Calculated properties

[DFT (PBEsol)] strontium cobalt zinc phosphide (SrCoZnP) (P4/nmm), (101) surface plane, 3.5 Å film: calculated band gap = 0.00 eV
[optB88-vdW] tantalum niobium nitride (TaNbN) (P-3m1), neutral H interstitial defect, 24-atom cell: electronic density of states near the Fermi level (within about 0.4 eV) = 0.436 states/eV per atom
[hybrid DFT (HSE06)] AsAuN2Ti4 (P-6m2), As-site Ge, 1 in 4: electronic density of states near the Fermi level (within about 0.4 eV) = 0.381 states/eV per atom
[hybrid DFT (HSE06)] calcium fluoride (CaF2) (Fm-3m), Ca-site Cu, 1 in 8: calculated largest Eg near the Fermi energy = 4.986 eV, calculated gap between the highest occupied and lowest unoccupied levels = 4.986 eV, net spin magnetization integrated over the cell = 1 μB, largest on-site spin moment = 0.850 μB [experiment: undoped CaF2 (Fm-3m): band gap 12.0 eV]
[r²SCAN0] tungsten tin sulfide (WSnS4) (P-3m1): calculated largest Eg near the Fermi energy = 0.946 eV, calculated gap between the highest occupied and lowest unoccupied levels = 0.946 eV
[HISS] intermetallic Cr3Sn (Pm-3n): electronic density of states near the Fermi level (within about 0.4 eV) = 0.594 states/eV per atom
[optB88-vdW] CGe2Si9 (Cm), neutral vacancy on the Si sublattice (site 5 of 5), 36-atom cell: calculated gap between the highest occupied and lowest unoccupied levels = 0.000 eV
[r²SCAN+D3(BJ)] hexagonal BaO3Ti (P6_3/mmc), Ti-site Sc (site 1 of 2), 1 in 6: net spin magnetization integrated over the cell = 1 μB, largest on-site spin moment = 0.126 μB